Calculated properties

According to SCAN, WNbGe2Si2 (space group Cm) has a density of states N(E) averaged over approximately EF ± 0.2 eV of 0.261 states/eV per atom. At the r2SCAN level, AsLaO6Ra2 (space group Fm-3m) shows a bulk modulus K of 136 GPa. At the DD-RSH-CAM level, SSe2Sr3 (space group Immm) shows a computed band gap Eg of 3.9 eV. According to r2SCAN+D3(BJ), AuBa2Cu (space group P4/mmm) (remark: doubtful) has an average vF of 4.270 10⁵ m/s. At the rSCAN level, Ag2MgPd3 (space group P-3m1) (remark: doubtful: it includes the strain energy of another functional's geometry) shows a formation energy per atom of -0.3 eV/atom. At the PBEsol level, AgSc5Se8 (space group F-43m) shows a birefringence (ne − no) of 0.000. At the LDA level, AlInSSe2 (space group Cc) shows an average electron effective mass of 0.18 m_0. According to PET-MAD-S 1.6 (machine-learned potential), ordered In0.6Ga0.4As0.2Sb0.8 (space group Imm2) has a formation energy per atom of -0.2 eV/atom. At the LDA level, AgNbNi4 (space group F-43m) shows a formation energy per atom of -0.2 eV/atom. As measured, In (I4/mmm) has a band gap of 0 eV (a metal, no gap). According to optB86b-vdW, In (space group I4/mmm) has a computed band gap Eg of 0.0 eV. At the HSE06 level, CuGaV2 (space group P4/mmm) shows a cell volume per atom of 13 Å³ per atom. According to HSE12s, Si2Te (space group Cmcm) (P = 2 GPa) has a computed band gap Eg of 0.0 eV. At the PBEsol level, SnPtO4 (space group I41md) (remark: without LO-TO splitting) shows an ω_max(Γ) of 767 cm^-1. According to HSE06, In4AlGaN6 (space group Pm) (-1% uniaxial strain along [100]) has a cell volume per atom of 14 Å³ per atom. According to r2SCAN, FePdPt2 (space group P4/mmm) (under uniaxial strain of +1.5% in the [110] direction, other dimensions fixed) has a total magnetic moment per atom of 1.2 Bohr magnetons per atom. According to HSE06, HfS2Se4Ti2 (space group P3m1) (remark: doubtful: it includes the strain energy of another functional's geometry) has a formation energy per atom of -1.4 eV/atom. At the r2SCAN0 level, O2Sc (space group C2/m) shows a computed band gap Eg of 6.4 eV. According to HSE06, AgInCl4 (space group I-4) (remark: doubtful: it relaxed to a cell whose proportions differ from the given one's by over 8%) has a formation energy per atom of -1.0 eV/atom. At the HSE06 level, ordered Ga0.25Al0.75P0.5Sb0.5 (space group Cm) shows a computed band gap Eg of 1.2 eV. At the r2SCAN level, BrClH2K4 (space group P2/m) (+3% biaxial strain parallel to (001)) shows a cell volume per atom of 30 Å³ per atom. According to r2SCAN, CaClCs2I3 (space group Immm) has a formation energy per atom of -2.1 eV/atom. According to WC, BeAg2SnTe4 (space group I-42m) has a density of states N(E) averaged over approximately EF ± 0.2 eV of 0.217 states/eV per atom. According to PBEsol, Al4As3Ga2Sb3 (space group Pmm2) has a polycrystalline P-wave velocity of 4.854 km s⁻¹, an isotropic aggregate VS of 2.745 km s⁻¹ and a Debye temperature (elastic) of 307.6 K. At the DD-RSH-CAM level, NbRbSe4Tl2 (space group I-42m) shows a computed lowest direct bandgap of 3.100 eV.